Computed values

crystal & space group & case & theory & remark & result & experimental value \\
\hline
orthorhombic GeS & #62 & - & rev-vdW-DF2 & - & volume per atom 21 Å³ per atom & volume = 20.48 Å³/atom (diffraction) \\
ScTlMo$_{2}$O$_{8}$ & #164 & +2.4% [0001] uniaxial strain, lateral dimensions fixed & DFT-PBEsol & - & calculated VBM–CBM gap 3.6 eV & - \\
WMoTe$_{4}$ & #164 & +1.5% biaxial strain parallel to (0001), zero out-of-plane strain & HSE06@PBE & - & calculated smallest valence-to-conduction band gap at the same k-point 1.328 eV & - \\
Sr2TiRuO6 & P4/mmm & -0.75% biaxial strain in the (001) plane & DFT-PBEsol & - & relative change in the (001) interplanar spacing 0.458 % & - \\
ScAlN$_{2}$ & #166 & +3% [11$\bar{2}$0] uniaxial strain, lateral dimensions fixed & DFT-PBEsol & without LO-TO splitting & highest-frequency Γ mode without LO–TO splitting 658 cm⁻¹ & - \\
HfZrO$_{4}$ & #115 & -1.6% uniaxial deformation along [110] & WC & doubtful & hole conductivity effective mass (directional harmonic mean) 1.234 mₑ & - \\
In$_{3}$NPAs & #156 & - & PET-MAD-S 1.6 (machine-learned potential) & - & bulk modulus 75 GPa & - \\
emplectite CuBiS$_{2}$ & - & - & hybrid DFT (HSE06) & - & calculated smallest valence-to-conduction band gap at the same k-point 1.567 eV & band gap = 1.65 eV (approximate value) \\
In$_{8}$WSSe$_{6}$ & #156 & 1 GPa & DFT (r2SCAN) & - & density of electronic states g(E) within roughly 0.4 eV on either side of the Fermi level 0.233 states/eV per atom & - \\
NaCr$_{8}$O$_{13}$ & #148 & - & PBE+U & - & largest atomic spin magnetic moment 2.910 Bohr magnetons & - \\
B1 RbF & - & -2% (110) biaxial strain & DFT-PBE & - & frequency of the lowest Γ-point optical mode (negative values denote imaginary frequencies) 130.9 cm⁻¹ & - \\
Co$_{3}$PdSi$_{4}$ & #146 & -1% (10$\bar{1}$0) biaxial strain & DFT (r2SCAN) & - & calculated VBM–CBM gap 0.0 eV & - \\
alpha-Ga2O3 & R-3c & -1.2% uniaxial strain along [0001] & DFT-PBE & - & calculated VBM–CBM gap 2.4 eV & unstrained Ga2O3 (α, corundum, R-3c): band gap = 5.1 eV \\
SrMgSi & #129 & - & DFT (r2SCAN) & - & bulk modulus 46 GPa & - \\
Ge2SbAlS5 & - & sheet, +0.8% biaxial strain in its plane & DFT-PBE & doubtful & ionisation energy 4.9 eV & - \\
Al3Ni2 & P4/mmm & - & vdW-DF-cx & - & density of electronic states g(E) within roughly 0.2 eV on either side of the Fermi level 0.418 states/eV per atom & - \\
W$_{5}$Mo$_{3}$ & #3 & - & EAM (force field) & - & frequency of the lowest Γ-point optical mode (negative values denote imaginary frequencies) 96.51 cm⁻¹ & - \\
Co2CuAl3 & C2/m & -2.4% biaxial strain in the (001) plane & DFT-PBE & - & largest Al–ligand distance in the first coordination shell 2.713 angstrom; relative change in the (001) interplanar spacing 1.867 % & - \\
Ni$_{3}$Sb & #194 & - & DFT-PBE & - & volume per atom 13 Å³ per atom & Ni3Sb (Pmmn): volume = 13.02 Å³/atom (diffraction) \\
Ni$_{3}$Fe & #166 & +1.5% (0001) biaxial strain & EAM (force field) & - & volume per atom 11 Å³ per atom & unstrained Ni3Fe (Pm-3m): volume = 11.14 Å³/atom (diffraction) \\
CaAl$_{2}$ZrO$_{6}$ & #155 & 1.5 GPa & WC & - & calculated VBM–CBM gap 3.7 eV & - \\
Ba3P & P63/mcm & - & MACE-MPA-0 (machine-learned potential) & - & heat of formation -0.6 eV per atom & - \\
SbAlPAs & #160 & - & PET-OMat-S (machine-learned potential) & - & frequency of the lowest Γ-point optical mode (negative values denote imaginary frequencies) 52.84 cm⁻¹ & - \\
Li$_{2}$MnTa$_{3}$O$_{8}$ & #160 & +1% uniaxial deformation along [0001] & DFT-PBE & - & total magnetic moment per atom 0.3 μB/atom & - \\
Mg$_{3}$PAs & #67 & - & DFT-PBEsol & - & heat of formation -0.5 eV per atom & - \\
tetragonal YOCl & P4/nmm & +1.12% shear strain between [001] and [100] & DFT-PBE & - & frequency of the lowest Γ-point optical mode (negative values denote imaginary frequencies) 83.36 cm⁻¹; mean high-frequency relative permittivity 4.257; orientationally averaged refractive index in the long-wavelength limit 2.063 & - \\
La$_{2}$ZnGe$_{3}$Si$_{3}$ & #38 & - & revPBE & - & heat of formation -0.3 eV per atom & - \\
MnNi$_{3}$Al$_{2}$ & #123 & - & DFT-PBEsol & - & density of electronic states g(E) within roughly 0.4 eV on either side of the Fermi level 0.582 states/eV per atom; spin polarization near the Fermi level -18.41 %; largest atomic spin magnetic moment 3.382 Bohr magnetons & - \\
trigonal Al4TeSeS2 & P3m1, #156 & on the lattice of Ga4TeSeS2 & MACE-MPA-0+D3(BJ) (machine-learned potential) & - & elastic stiffness coefficient c$_{44}$ 12.79 GPa & - \\
CdHg$_{4}$S$_{5}$ & #160 & -2.4% (0001) biaxial strain & DFT-PBEsol & - & lattice parameter a 4.050 angstrom; c-axis lattice parameter 51.92 angstrom; mass per unit volume 7.261 g cm⁻³; mean nearest-neighbour (NN) spacing 2.511 angstrom; distance from sulfur to the closest atom in its first coordination shell 2.507 angstrom; largest S–ligand distance in the first coordination shell 2.529 angstrom & - \\
Ti2MnFe & P4/mmm & - & vdW-DF-C09 & - & density of electronic states g(E) within roughly 0.2 eV on either side of the Fermi level 0.667 states/eV per atom; average Fermi velocity 3.871 10⁵ m/s; spin polarization near the Fermi level -27.94 %; largest atomic spin magnetic moment 0.591 Bohr magnetons & - \\
PdS$_{2}$ & #205 & in the PdSe$_{2}$ lattice & DFT (r2SCAN) & - & mean nearest-neighbour (NN) spacing 2.251 angstrom; average distance from the S site to its 4 nearest neighbors 2.508 angstrom & - \\